CsCl-type YMg by PET-OMat-S (machine-learned potential) → atomic volume 27.4 Å3/atom; vs experiment: volume = 27.37 Å³/atom (diffraction)
In3P2Sb [P3m1] by DFT (PBEsol) → atomic volume 28.3 Å3/atom
FeCoPtNi [Pmmm], +1.6% biaxial strain in the (010) plane by EAM (force field) → atomic volume 11.8 Å3/atom
Zr3SnO8 [Pm-3m] by rigid-ion Morse (force field) → atomic volume 11.0 Å3/atom
Ruddlesden–Popper Ba3Sn2O7 by DFT (PBE) → atomic volume 15.9 Å3/atom
SnGe3Si2N8 [Pm] by DFT (PBEsol) → atomic volume 12.3 Å3/atom
Ti3AlGe2 [P6_3/mmc] by DFT (PBE) → atomic volume 18.1 Å3/atom
B2 TiRu, +2.4% uniaxial strain along [110] by DFT (PBE) → atomic volume 14.7 Å3/atom; vs experiment: unstrained TiRu (Pm-3m): volume = 14.47 Å³/atom (diffraction)
Ba3ZrHf2O9 [Cmmm] by MACE-MPA-0+D3(BJ) (machine-learned potential) → atomic volume 14.8 Å3/atom
ordered PtGe0.5Si0.5 [P2_1/m], +1.5% biaxial strain in the (010) plane by DFT (PBE) → atomic volume 16.4 Å3/atom
GaAlNAs [P3m1], -3% biaxial strain in the (0001) plane by DFT-LDA → atomic volume 15.5 Å3/atom
Pb3ZrTi2O9 [P4mm], -1% biaxial strain in the (001) plane by DFT (PBEsol) → atomic volume 13.1 Å3/atom
ZrNb3Mo2C3 [P3m1] by PET-OMat-S (machine-learned potential) → atomic volume 14.1 Å3/atom
Hf3Al3C5 [P6_3/mmc], -0.5% biaxial strain in the (0001) plane by PET-MAD-S 1.6 (machine-learned potential) → atomic volume 11.8 Å3/atom
Zr4In2BO [P-3m1], at 4 GPa by PET-OMAD-S (machine-learned potential) → atomic volume 17.4 Å3/atom
Ta2Nb2WC5 [R-3m] by DFT (PBE) → atomic volume 11.1 Å3/atom